formula & symmetry & system & theory & remark & calculated E_g [eV] & experiment \\
\hline
chalcopyrite AgAlS2 & I-42d & - & an optimally tuned hybrid with spin-orbit coupling & - & 3.84 & band gap 3.13 eV (single crystal, room-temperature gap) \\
rock-salt lanthanum monoxide & #225 & spin-unpolarized & r²SCAN & - & 0.00 & LaO (NaCl type, Fm-3m): band gap 0 eV (metallic, no gap) \\
Pb₃Yb₂SnTe₆ & #156 & - & HSE06 & - & 1.19 & - \\
Au₂HgAs₂ & #63 & - & HSE06 & - & 0.60 & - \\
Li3Sc5Ga3H5 & Imm2 & - & r²SCAN & - & 0.00 & - \\
YScAl₂O₆ & #31 & - & r²SCAN & - & 5.32 & - \\
CuPI₅ & #143 & - & HSE06+D3 & - & 1.30 & - \\
HgCdS₂ & #115 & - & r2SCAN+rVV10 & - & 0.60 & - \\
Mg2CoSe3 & P2/m & - & r2SCAN+rVV10 & - & 0.96 & - \\
In₄Hf₃O₁₂ & #146 & - & DD-r2SCANH with spin-orbit coupling & - & 5.13 & - \\
AcS₂ & #127 & - & HSE06 & - & 1.47 & - \\
Li₆SeS₃ & #148 & - & HSE06 & - & 3.26 & - \\
Ag₂TaNbTe₅ & #2 & - & r2SCAN+rVV10 & - & 0.00 & - \\
BaO & P6222 & - & an optimally tuned hybrid with spin-orbit coupling & - & 4.26 & BaO (cubic, Fm-3m): band gap 3.8 eV (300 K) \\
Fe₃N₃H₂ & #1 & - & r²SCAN & - & 0.09 & - \\
SrCuIn₅ & #107 & spin-unpolarized & r²SCAN & - & 0.00 & - \\
Fe10V9O30 & P1 & - & r2SCAN+U & - & 0.48 & - \\
Na₁₅CaIn₄O₉F₁₁ & #6 & - & DD-r2SCANH with spin-orbit coupling & - & 3.54 & - \\
LiCa3OsO6 & R-3c & - & HSE06 & - & 2.73 & - \\
Ba₃In₂P₄ & #15 & - & HSEsol & - & 1.76 & - \\
CoFe₂In₃GaO₁₀ & #160 & - & r2SCAN+U & - & 1.46 & - \\
RbLi(NO₃)₂ & #148 & - & HSE06 & - & 4.64 & - \\
MnFeO2(OH) & Cmc21 & - & r2SCAN+U+rVV10 & - & 1.09 & - \\
MnAlSiPS₃ & #156 & - & HSE06 & - & 1.97 & - \\
MgAlPO & #33 & - & r2SCAN+rVV10 & - & 2.98 & - \\
BaLa₃Y₂ScHfO₁₂ & #1 & - & HSE06 & - & 6.03 & - \\
Bi2GaSnTe6 & P-1 & - & r2SCAN+rVV10 & without spin-orbit coupling & 0.08 & - \\
BiVSiO₆ & #14 & - & r2SCAN+rVV10 & - & 2.60 & - \\
silicon(IV) oxide & #217 & - & r2SCAN0 & - & 8.69 & SiO2 (hexagonal, P3121): band gap 8.9 eV (direct) \\
Ba3LaTiV3O12 & R-3m & - & r²SCAN & - & 0.00 & - \\
hexagonal close-packed zirconium & - & spin-unpolarized & r²SCAN & - & 0.00 & Zr (hexagonal, P63/mmc): band gap 0 eV (a metal, no gap) \\
Fe₄S₃ & #2 & - & r2SCAN+rVV10 & - & 0.00 & - \\